Calculated properties

Experiment gives unstrained GaN (P63mc) a band gap of 3.39 eV (300 K). Within HSE06, GaN (gallium nitride) [R3m, rhombohedral] (-0.8% equibiaxial strain in (0001)) is found to have a computed energy gap of 3.14 eV.
BaV2PdO8 (barium vanadium palladium oxide) [P-3, trigonal] (+2% equibiaxial strain in (11-20)) was studied in PBEsol+DMFT, where its largest screened d-shell local moment in the paramagnetic phase equals 0.022 Bohr magnetons and its largest instantaneous d-shell moment m_inst equals 1.108 Bohr magnetons.
ordered Mg0.25Cd0.25Hg0.5Te [P3m1, trigonal] was studied in r²SCAN, where its ρ equals 6.208 g/cm³, its average nearest-neighbor distance ⟨d_NN⟩ equals 2.829 Å, its cell parameter a equals 4.627 Å, its length of lattice vector c equals 15.12 Å and its mean Te-site bond distance (CN = 4) equals 2.834 Å.
YbNi4Cd intermetallic [F-43m, cubic] was studied in r2SCAN+SOC, where its near-Fermi-level density of states (DOS, window half-width ≈ 0.2 eV) equals 2.851 states/eV per atom.
In the lab, unstrained MnAlGe (P4/nmm) shows a = 3.914 Å. In the lab, unstrained MnAlGe (tetragonal, P4/nmm) shows a density of 5.65 g/cm³. Within r²SCAN, C38-type MnAlGe (-2% equibiaxial strain in (110)) is found to have a cell parameter a of 3.838 Å, a length of lattice vector c of 5.858 Å, a ρ of 5.951 g/cm³, an average nearest-neighbor distance ⟨d_NN⟩ of 2.482 Å, a min. Al–1NN distance of 2.458 Å and a largest Al–ligand distance in the first coordination shell of 2.755 Å.
MgTaGe (magnesium tantalum germanide) [P4/nmm, tetragonal] was studied in PET-OMAD-S (machine-learned potential), where its stiffness matrix element C44 equals 47.17 GPa and its ν_VRH equals 0.296.
Within PBEsol+DMFT, Mg6NiPtPd4 intermetallic [I4/mmm, tetragonal] (-0.8% strain applied along the [001] axis) is found to have a largest screened d-shell local moment in the paramagnetic phase of 0.085 Bohr magnetons, a largest instantaneous d-shell moment m_inst of 0.872 Bohr magnetons and a quasiparticle mass enhancement 1/Z of 1.089.
ordered Al0.2Sc0.4In0.4N [Imm2, orthorhombic] was studied in r²SCAN, where its hole effective mass (harmonic mean over directions) equals 0.489 m_0.